crystal  space group  system  theory  remark  result  measured
orthorhombic CSiSn  No. 44  -  hybrid DFT (HSE06)  -  calculated band gap 0.00 eV  -
MgHg2Zn3Te6  P3m1  -  DFT-PBEsol  -  elastic Debye temperature 173.9 K  -
orthorhombic H4KPd2Rb3  No. 38  -  MACE-MPA-0 (machine-learned potential)  -  transverse speed of sound in a polycrystal 1.161 km/s; elastic Debye temperature 136.3 K  -
monoclinic Cu3NbTaW  No. 6  -  BLYP  doubtful: it includes the strain energy of another functional's geometry  energy of formation 0.23 eV per atom  -
10H-SZn  -  -0.75% biaxial strain in the (11-20) plane  DFT-PBEsol  -  volume 19.1 Å³ per atom  unstrained SZn (10-layer polytype, P63mc): volume = 19.76 Å³/atom (diffraction)
HfS2  P63mc  -  HSE06+D3(BJ)  without LO-TO splitting  top optical phonon 350 cm⁻¹  HfS2 (P-3m1): highest zone-centre phonon = 336 cm⁻¹ (single crystal, Raman scattering)
TiNbCu  P4/nmm  -  DFT (r2SCAN)  -  resistivity times mean free path, ρλ (along c) 15.88 10⁻¹⁶ Ω m²  -
NiLi7  Fm-3m  -  PET-OMat-S (machine-learned potential)  -  volume 15.9 Å³ per atom  -
monoclinic NbO8Sc2Ta  No. 5  -  DFT-PBEsol  -  mean electron mass 2.62 electron masses  -
tetragonal CoGaMn  No. 107  -  DFT-PBEsol  doubtful  lattice constant c 8.237 Å  -
rhombohedral BaO3Ti  No. 160  +1.5% uniaxial strain along [11-20]  PET-OMat-S (machine-learned potential)  -  energy relative to the unstrained cell 0.273 meV/atom; uniaxial stress, positive in tension 0.769 GPa  -
Sn3Pb5O12  P1  +1% biaxial strain in the (001) plane  MACE-MPA-0 (machine-learned potential)  -  volume 15.8 Å³ per atom  -
YMo2Si2C  P4/mmm  -  optB88-vdW  doubtful: it includes the strain energy of another functional's geometry  energy of formation -0.43 eV per atom  -
tetragonal CoNNi2Pd  No. 123  -  DFT (r2SCAN)  -  density of states within about 0.2 eV of the Fermi level 0.817 states/eV per atom; spin polarisation near the Fermi level -71.53 %; largest spin moment on one atom 1.899 μB  -
cubic Ag3FO4S  No. 215  -  TPSS  -  volume 14.1 Å³ per atom  -
orthorhombic AlCuNi  No. 44  -  PET-OMat-S (machine-learned potential)  -  shear modulus (Hill average) 43.88 GPa; Young's modulus (Hill average) 119.8 GPa; Poisson's ratio (Hill average) 0.365; longitudinal speed of sound in a polycrystal 5.497 km/s; transverse speed of sound in a polycrystal 2.532 km/s; elastic Debye temperature 370.3 K  -
cotunnite HfO2  -  -2% uniaxial strain along [010]  hybrid DFT (HSE06)  -  calculated band gap 4.73 eV  unstrained HfO2 (phase not stated): band gap = 5.68 eV (approximate value)
Sr3CaSe4  Cmmm  -  PET-OMat-S+D3(BJ) (machine-learned potential)  -  elastic Debye temperature 279.6 K  -
tetragonal Cu2V3  No. 139  at 9 GPa  DFT-PBEsol  -  density of states within about 0.2 eV of the Fermi level 0.701 states/eV per atom  -
MgYGaO4  Imma  -  PET-OMAD-S (machine-learned potential)  -  lowest optical phonon at the zone centre (negative if imaginary) 76.21 cm⁻¹; mean lattice thermal conductivity at 300 K 7.603 W/(m K); mean lattice thermal conductivity at 300 K with a single isotope of each element 7.630 W/(m K)  -
tetragonal Fe2NiV  No. 123  at 2.5 GPa  DFT (r2SCAN)  doubtful  lowest optical phonon at the zone centre (negative if imaginary) 210.2 cm⁻¹  -
Cs4I3F  Pm-3m  -  DFT (LDA)  -  volume 47.7 Å³ per atom  -
monoclinic GaInS2Se  No. 8  +2.25% biaxial strain in the (001) plane  DFT-PBEsol  without LO-TO splitting  top optical phonon 316 cm⁻¹  -
chalcopyrite As2SiZn  -  -  GW (G₀W₀@PBEsol)  -  calculated smallest direct gap 1.570 eV  smallest direct gap = 2.13 eV (chalcopyrite, 300 K, A transition, pseudodirect material)
tetragonal LaMg3Y2  No. 123  on the lattice of Mg3Y2Sc  DFT-PBEsol  -  density of states within about 0.2 eV of the Fermi level 1.020 states/eV per atom  -
ZrV2S4Se2  P-3m1  -  r2SCAN+rVV10  -  density of states within about 0.2 eV of the Fermi level 0.353 states/eV per atom; spin polarisation near the Fermi level 84.76 %; largest spin moment on one atom 1.279 μB  -
MnRuP4  P2/m  -  DFT (LDA)  -  density of states within about 0.2 eV of the Fermi level 0.451 states/eV per atom; spin polarisation near the Fermi level -62.44 %; largest spin moment on one atom 0.884 μB  -
hexagonal Pd3W  No. 194  -  DFT (r2SCAN)  -  density of states within about 0.2 eV of the Fermi level 0.725 states/eV per atom  -
orthorhombic CoCuTiW  No. 47  +2% uniaxial strain along [001], other dimensions held  hybrid DFT (HSE06)  without LO-TO splitting  top optical phonon 334 cm⁻¹  -
tetragonal HgMg6O7  No. 139  -  DFT-PBEsol  -  bulk modulus 143 GPa  -
LuPdCuSn  F-43m  -  hybrid DFT (HSE06)  -  lowest optical phonon at the zone centre (negative if imaginary) 95.56 cm⁻¹  -
monoclinic AlCsTe2  No. 5  -  DFT-PBEsol  doubtful  hole mass (harmonic mean over directions) 1.044 m_e  -